DFT results

When Ag3 Cu2 Ni1 Sb2 (Amm2) is calculated with DFT-PBE, the calculated band-gap energy is 0.00 eV.
We ran LAK on N7 Sc4 Y3 (C2/m) (C2/m ordering, 43% unlike pairs) and found that its calculated band-gap energy is 0.65 eV.
When Li4 O6 Ta1 Y1 (C2) is calculated with PBE0@PBE, the calculated band-gap energy is 6.59 eV.
When SnGeSi2O8 (P3) (at 4 GPa) is calculated with optB88-vdW, the calculated band-gap energy is 3.12 eV.
When HfTiGe2O8 (Pm) (+0.8% uniaxial strain along [010]) is calculated with DFT-PBE, the calculated band-gap energy is 3.45 eV.
We ran PBE0@PBE on As4 Bi2 Se1 Te8 (Cm) and found that its calculated band-gap energy is 1.19 eV.
When Bi1 Sb1 Se1 Te2 (R3m) is calculated with PBE+D3(BJ) (remark: doubtful: the gap is so narrow that the bands may be crossed or inverted), the calculated band-gap energy is 0.13 eV.
When Cd2 Se1 Te1 (P3m1) is calculated with HSEsol, the calculated band-gap energy is 0.86 eV.
We ran DFT-HSE06 on H4 Li2 Pt1 (I4/mmm) and found that its calculated band-gap energy is 2.88 eV.
In experiments on unstrained In1 Se1 (ε and β), the band gap is 1.25 eV (298 K, direct, approximate). We ran PBEsol+SOC on In1 Se1 (Fm$\bar{3}$m) (at the lattice parameters of InTe) and found that its calculated band-gap energy is 0.00 eV.
When TiFe3Co2 (Cmmm) is calculated with DFT-PBE (remark: doubtful), the calculated band-gap energy is 0.00 eV.
We ran PBE0@PBE on Ba2ZrPbO6 (Fm-3m) (+1.5% biaxial strain in the (111) plane, other dimensions held) and found that its calculated band-gap energy is 4.29 eV.
When Hf1 S1 Se1 (P3m1) is calculated with PBE0@PBE, the calculated band-gap energy is 1.96 eV.
When ZrHfS4 (P-6m2) is calculated with r2SCAN+rVV10 (remark: doubtful: so small a gap may close between the k-points), the calculated band-gap energy is 0.04 eV.
When a 2D sheet of Al1 B1 Sb2 is calculated with DFT-HSE06, the calculated band-gap energy is 1.33 eV.
When Li2TaNbS6 (R3) is calculated with PW91, the calculated band-gap energy is 0.85 eV.
We ran GW (G0W0 from PBE) on Hg1 Mg3 S2 Se2 (P3m1) (under biaxial strain of -3% in the (11$\bar{2}$0) plane, other dimensions fixed) and found that its calculated band-gap energy is 2.06 eV.
When MgCNi3 (Pm-3m) at ambient pressure is measured, the band gap is 0 eV (a metal, no gap). We ran LDA (VWN) on cubic antiperovskite MgCNi$_{3}$ (3 GPa) and found that its calculated band-gap energy is 0.00 eV.
We ran HSE06@PBE on Cd2 Hg1 Mg1 Te4 (Pm) and found that its calculated band-gap energy is 1.40 eV.
When Cd1 Se2 Zn1 (alloy, F-43m) is measured, the band gap is 2.1 eV (experimental value quoted from Adachi's 2009 compilation). When Cd1 Se2 Zn1 (P$\bar{4}$m2) is calculated with GW (G0W0 from PBE), the calculated band-gap energy is 1.58 eV.
We ran MS2 on Al5 As4 Sb1 (R3m) and found that its calculated band-gap energy is 0.88 eV.
We ran DFT-PBEsol on Hf1 O6 Sn1 Sr2 (C2/m) (8 GPa) and found that its calculated band-gap energy is 4.56 eV.
We ran SCAN on Ge1 Pd2 Pt2 Si3 (Pm) ([100] axis strained by -3.6%, remaining dimensions unchanged) and found that its calculated band-gap energy is 0.00 eV.
We ran GW (G0W0 from PBE) on perovskite KMgF$_{3}$ and found that its calculated band-gap energy is 11.52 eV.
When Ni2 Pd1 Ru1 Si4 (Pm) is calculated with DFT (LDA), the calculated band-gap energy is 0.00 eV.
When GaAlNAs (Pmm2) (-0.75% uniaxial strain along [100]) is calculated with DFT-r2SCAN, the calculated band-gap energy is 0.00 eV.
When NaCrO2 (C2/m) is calculated with DFT-PBE, the calculated band-gap energy is 1.65 eV.
When spinel MgCr$_{2}$S$_{4}$ (5 GPa) is calculated with DFT-HSE06, the calculated band-gap energy is 1.94 eV.
When Al1 In1 Sb2 (P$\bar{4}$m2) (+1.5% [001] uniaxial strain) is calculated with HSE06@PBE, the calculated band-gap energy is 1.26 eV.
We ran DFT-HSE06 on rhombohedral perovskite KNbO$_{3}$ and found that its calculated band-gap energy is 3.77 eV.
We ran DFT-PBE on a 2D sheet of Ge1 Te3 W1 (at the lattice parameters of GeCrTe$_{3}$) (remark: doubtful: the gap is so narrow that the bands may be crossed or inverted) and found that its calculated band-gap energy is 0.05 eV.
We ran LDA (VWN) on Fe5 Pt1 (Cmmm) and found that its calculated band-gap energy is 0.00 eV.